First-principles data

According to PBEsol, ZnSnSeTe (P3m1, no. 156) has an average volume per atom of 31.2 Å³ per atom.

At the rev-vdW-DF2 level, PtCrSe4 (P2/m, no. 10) shows a volumetric mass density of 7.637 g/cc, a ⟨d_NN⟩ of 2.506 Å, an a-axis length of 5.270 Å, a cell parameter along the b axis of 3.694 Å, a cell length c of 6.287 Å and a lattice parameter β (conventional cell) of 90.34 deg.

According to PBEsol, Cu2Pt (I4/mmm, no. 139) has a product of resistivity and electron mean free path in the ab plane of 7.290 10⁻¹⁶ Ω m² and a c-axis resistivity scaling figure of merit (ρ_0λ) of 10.22 10⁻¹⁶ Ω m².

At the PBEsol+D3(BJ) level, cubic ZnSe shows a bulk modulus K of 71 GPa. Measurements on it find a bulk modulus of 62.4 GPa (zincblende).

At the PBEsol level, SnBaCs2I6 (P4/m, no. 83) shows a calculated minimum vertical band gap of 1.563 eV.

At the PBEsol level, GeSi3O8 (C2/m, no. 12) shows a calculated VBM–CBM gap of 3.51 eV.

According to PET-MAD-S 1.6 (machine-learned potential), InScN2 (Pmmn, no. 59) has a bulk modulus K of 192 GPa.

At the PBE level, Ni2PtCo (R-3m, no. 166) shows a ΔE_f of 0.01 eV/atom.

At the HSE06@PBE level, 19H-SiC (uniaxial ε_[0001] = +4.5%, ε_⊥ = 0) shows a calculated VBM–CBM gap of 2.73 eV. Measurements on unstrained SiC (6H) find a band gap of 3.0 eV (indirect, approximate).

According to rigid-ion Morse (force field), SnTi2Ba3O9 (Pmm2, no. 25) (remark: doubtful) has an arithmetic mean of the Voigt and Reuss shear moduli of 90.72 GPa, a Hill-averaged Young's modulus of 228.7 GPa, a ν_H of 0.261, a polycrystalline P-wave velocity of 6.595 km/s, a v_t (polycrystal) of 3.753 km/s and a θ_D^el of 525.0 K.

According to LAK, AlGaBN3 (P3m1, no. 156) has an effective mass of electrons of 0.36 m₀.

At the rev-vdW-DF2 level, GaBi2ScO6 (R-3, no. 148) (ε_biax = -2% in the (0001) plane) shows a calculated minimum vertical band gap of 2.626 eV.

At the SevenNet-0 (machine-learned potential) level, Sn3HfO8 (P2, no. 3) shows an average volume per atom of 12.4 Å³ per atom.

According to PBEsol, WC-type NbN (pressure: 3 GPa) (remark: doubtful) has an in-plane Drude plasma frequency of 1.823 eV and a Drude plasma energy ħω_p along the c axis of 1.455 eV. Experiment gives NbN (Fm-3m) a plasma energy of 7.17 eV (film, 295 K, Drude-Lorentz fit to published optical spectra) and a plasma energy of 9.15 eV (film, Drude-Lorentz fit to a published dielectric function).

At the HSE06@PBE level, Na3BN2 (P21/c, no. 14) (ε_biax = -0.8% in the (100) plane) shows a calculated VBM–CBM gap of 2.93 eV.

At the PET-OMAD-S (machine-learned potential) level, Sn8AuPd (C222, no. 21) (ε_biax = +1.5% in the (100) plane) shows an average volume per atom of 24.5 Å³ per atom.